DFT-LDA gives NbCo3Si2 in P4/mmm (remark: doubtful: the smearing may have much effect on the result) a max. atomic spin moment ms of 0.000 Bohr magnetons.
HSEsol predicts that a freestanding sheet of ClFeO (remark: not the ground state; doubtful: this k-mesh is coarse for a metal) has an electron affinity χ of 5.9 eV.
In the lab, AgAlO2 (P63/mmc) shows a volume of 11.09 Å³/atom (diffraction). HSE predicts that delafossite AgAlO2 in R-3m has a volume per atom of 11 Å^3/atom.
DFT-LDA gives Co₂Mo₃NiSi₃ in P3m1 a density of electronic states g(E) within roughly 0.2 eV on either side of the Fermi level of 0.605 states/eV per atom.
BEEF-vdW predicts that Ca₂O₆ScTa in Fm3̄m has an elastic constant C11 of 317.4 GPa, an elastic constant C12 of 76.15 GPa and an elastic constant C44 of -154.6 GPa.
LDA (VWN) predicts that Co2AuSn in P4/mmm (+2% biaxial strain in the (100) plane, other dimensions held) has a density of electronic states g(E) within roughly 0.2 eV on either side of the Fermi level of 0.988 states/eV per atom, a Fermi velocity averaged over the Fermi surface of 1.757 10⁵ m/s, a spin polarisation near the Fermi level of -69.34 % and a max. atomic spin moment ms of 0.662 Bohr magnetons.
GGA-PBEsol predicts that Co₂Ga₂IrNi₃ in P4̄m2 (+0.75% biaxial strain in the (001) plane) has a net magnetization of 0.5 μB per atom.
optB88-vdW predicts that HfSSe₇Sn₃ in Cm (remark: doubtful: the gap is so narrow that the bands may be crossed or inverted) has a theoretical lowest direct band-gap energy E_dir of 0.346 eV.
r²SCAN gives LiNOZr in Pmmn an electron band mass of 0.72 mₑ.
HSE03 gives CrCo2PdN in P4/mmm a max. atomic spin moment ms of 3.034 Bohr magnetons.
GGA-PBEsol predicts that NbPt in Pnma has a lowest zone-center optical phonon frequency (negative if imaginary) of 30.77 cm-1.
GGA-PBEsol predicts that GaLuO₃ in R3m has a lowest zone-center optical phonon frequency (negative if imaginary) of 60.49 cm-1, a ⟨ε∞⟩ of 5.078 and an isotropically averaged refractive index n(λ → ∞) of 2.253.
MACE-MPA-0 (machine-learned potential) gives ZrTiMn2Co2 in Pc an arithmetic mean of the Voigt and Reuss shear moduli of 50.95 GPa, a modulus of elasticity (Hill average) of 134.9 GPa, a maximum zone-centre phonon frequency ω_max of the modelled cell of 314.3 cm-1, an energy relative to the ordered P4̄m2 structure of -13.15 meV/atom, a ν_VRH of 0.324 and a longitudinal wave speed cL in a polycrystal of 5.078 km/s.
r²SCAN predicts that Nb₂O₁₂Y₅ in C2/m (+2% biaxial strain in the (001) plane, other dimensions held) has a density of electronic states g(E) within roughly 0.4 eV on either side of the Fermi level of 0.092 states/eV per atom and a half-trace of the in-plane stress tensor (compression negative) of 7.102 GPa.
DFT-LDA predicts that S₂Se₂Sn₃Te₂ in P3m1 (P3m1 order with 33% unlike pairs) has a theoretical electronic band gap of 0.0 eV.
r²SCAN+rVV10 gives C₁₄H₁₂N₂O₄ in P1̄ (-1.6% biaxial strain in the (001) plane) an E_strained − E_unstrained of 0.223 meV/atom and a half-trace of the in-plane stress tensor (compression negative) of -0.152 GPa.
GGA-PBEsol gives GaI₄In₂K in P2/m an elastic-constant Debye temperature TD of 124.6 K.
OFR2 gives C₅Hf₂Nb₂W in R3m (R3m order with 20% unlike pairs) a density of electronic states g(E) within roughly 0.4 eV on either side of the Fermi level of 0.290 states/eV per atom.
r²SCAN+D3(BJ) predicts that C₄H₄N₂O₃ in P1̄ (remark: doubtful) has a direction-averaged hole mass mh (harmonic mean) of 4.190 mₑ.
r²SCAN gives Mg3CrO6 in R3 a unit-cell edge length a of 5.062 Å, a lattice parameter c of 13.41 Å, a theoretical density of 3.698 g cm⁻³ and a mean nearest-neighbor separation of 1.879 Å.
GGA-PBEsol predicts that AuCu₆Ni₂Sn₃ in Imm2 (at 20 GPa) has a volume per atom of 13 Å^3/atom.
PBEsol+DMFT predicts that Cr₂GaTa in P4/mmm has a largest long-lived d-shell local moment in the paramagnetic state of 1.242 Bohr magnetons, a largest instantaneous d-shell magnetic moment of 2.323 Bohr magnetons and a quasiparticle mass enhancement of 2.477.
r²SCAN predicts that Al₄Cu₅ in I4/mmm has a volume per atom of 13 Å^3/atom.
r²SCAN gives MgMn₂O₆Si in R3 (remark: not the ground state) a theoretical electronic band gap of 0.7 eV.